Computed values

PET-MAD-S 1.6 (machine-learned potential) predicts that ZnAg$_2$BaSb [Imm2] (remark: without LO-TO splitting) has a highest optical phonon frequency at Γ of 173 cm⁻¹.

SevenNet-0 (machine-learned potential) predicts that Cu$_2$NaKC$_4$ [P4/mmm] (remark: without LO-TO splitting) has a highest optical phonon frequency at Γ of 1936 cm⁻¹.

rev-vdW-DF2 gives SnZr$_2$Se$_6$ [P$\bar{3}$1m] (remark: without LO-TO splitting) a highest optical phonon frequency at Γ of 238 cm⁻¹.

r²SCAN gives a 2D sheet of ZrHfS$_2$Te$_2$ (+1.5% uniaxial strain in its plane, at right angles to a shortest lattice vector) (remark: doubtful: the k-mesh, or the interpolation on it, may be too coarse; without LO-TO splitting) a highest optical phonon frequency at Γ of 300 cm⁻¹.

MACE-MPA-0 (machine-learned potential) predicts that Ga$_2$Cu$_2$Eu [P4/nmm] (remark: without LO-TO splitting) has a highest optical phonon frequency at Γ of 185 cm⁻¹.

HSE gives Al$_5$RuSc [P4/mmm] (remark: without LO-TO splitting) a highest optical phonon frequency at Γ of 373 cm⁻¹.

N12 predicts that HfAgZn2 [Fm-3m] (remark: without LO-TO splitting) has a highest optical phonon frequency at Γ of 183 cm⁻¹.

GGA-PBEsol gives Nb$_2$LiKO$_6$ [Amm2] (remark: without LO-TO splitting) a highest optical phonon frequency at Γ of 844 cm⁻¹.

PET-OMAD-S (machine-learned potential) gives Zr$_3$TiS$_6$Se$_2$ [R$\bar{3}$m] (remark: without LO-TO splitting) a highest optical phonon frequency at Γ of 336 cm⁻¹.

PET-MAD-S 1.6 (machine-learned potential) gives BaAs [P$\bar{6}$m2] (remark: without LO-TO splitting) a highest optical phonon frequency at Γ of 191 cm⁻¹.

SevenNet-l3i5 (machine-learned potential) predicts that Al4ZrGeO10 [Amm2] (remark: without LO-TO splitting) has a highest optical phonon frequency at Γ of 843 cm⁻¹.

PET-OMAD-S (machine-learned potential) gives SnAu$_3$Cu$_2$ [Cmmm] (remark: without LO-TO splitting) a highest optical phonon frequency at Γ of 157 cm⁻¹.

MACE-MPA-0 (machine-learned potential) predicts that RuCoF$_6$ [P312] (remark: without LO-TO splitting) has a highest optical phonon frequency at Γ of 553 cm⁻¹.

r²SCAN gives Ni$_3$RuV$_2$ [P4/mmm] (remark: without LO-TO splitting) a highest optical phonon frequency at Γ of 276 cm⁻¹.

GGA-PBEsol gives BiIn$_6$Ag [P4/mmm] (remark: without LO-TO splitting) a highest optical phonon frequency at Γ of 115 cm⁻¹.

SevenNet-0 (machine-learned potential) predicts that Zr$_5$HfSe$_6$ [P$\bar{6}$2m] (remark: without LO-TO splitting) has a highest optical phonon frequency at Γ of 223 cm⁻¹.

PET-OMat-S (machine-learned potential) predicts that Al2Pt3Cu2 [R3m] (remark: without LO-TO splitting) has a highest optical phonon frequency at Γ of 381 cm⁻¹.

PET-OMat-S (machine-learned potential) predicts that MnGa$_4$CuSe$_8$ [R3m] (remark: without LO-TO splitting) has a highest optical phonon frequency at Γ of 236 cm⁻¹.

PET-MAD-S 1.6 (machine-learned potential) predicts that CuLi$_2$PS$_4$ [Pc] (remark: without LO-TO splitting) has a highest optical phonon frequency at Γ of 536 cm⁻¹.

HSE06+D3 predicts that alpha-krypton difluoride (at 1 GPa) (remark: without LO-TO splitting) has a highest optical phonon frequency at Γ of 528 cm⁻¹.

SevenNet-0 (machine-learned potential) gives TiSnH$_6$ [Fm$\bar{3}$m] (remark: without LO-TO splitting) a highest optical phonon frequency at Γ of 2126 cm⁻¹.

GGA-PBEsol predicts that Al$_7$PSb$_6$ [I$\bar{4}$m2] (remark: without LO-TO splitting) has a highest optical phonon frequency at Γ of 371 cm⁻¹.

EAM (force field) predicts that CuCoTi [I4mm] (remark: doubtful: it relaxed to a cell whose proportions differ from the given one's by over 8%; without LO-TO splitting) has a highest optical phonon frequency at Γ of 277 cm⁻¹.

MACE-MPA-0 (machine-learned potential) gives Cr$_2$V$_2$C$_3$ [C2/m] (remark: without LO-TO splitting) a highest optical phonon frequency at Γ of 710 cm⁻¹.

GGA-PBEsol gives BiCoNb$_3$ [P2$_1$/m] (remark: without LO-TO splitting) a highest optical phonon frequency at Γ of 328 cm⁻¹.

GGA-PBEsol gives CsHI$_2$ [I4/mcm] (remark: without LO-TO splitting) a highest optical phonon frequency at Γ of 903 cm⁻¹.

PET-OMat-S+D3(BJ) (machine-learned potential) predicts that AgInSe$_2$ [P$\bar{4}$2$_1$m] (remark: without LO-TO splitting) has a highest optical phonon frequency at Γ of 187 cm⁻¹. When AgInSe2 (I-42d) is measured, the highest zone-centre phonon is 219 cm⁻¹ (single crystal, polarised far-infrared reflectivity at room temperature).

PET-MAD-S 1.6 (machine-learned potential) predicts that AuIn$_3$Sb$_4$ [P4/mmm] (remark: without LO-TO splitting) has a highest optical phonon frequency at Γ of 143 cm⁻¹.

SevenNet-0 (machine-learned potential) predicts that CoCa$_3$C$_4$ [C2/m] (remark: doubtful: it relaxed to a cell whose proportions differ from the given one's by over 8%; without LO-TO splitting) has a highest optical phonon frequency at Γ of 1599 cm⁻¹.

GGA-PBEsol predicts that MgSn2ZnTe4 [Pmm2] (remark: without LO-TO splitting) has a highest optical phonon frequency at Γ of 253 cm⁻¹.

PET-MAD-S 1.6 (machine-learned potential) gives InAl3As2Sb2 [P3m1] (remark: without LO-TO splitting) a highest optical phonon frequency at Γ of 361 cm⁻¹.

PET-MAD-S 1.6 (machine-learned potential) gives Zn$_6$S$_3$SeTe$_2$ [Cm] (remark: without LO-TO splitting) a highest optical phonon frequency at Γ of 297 cm⁻¹.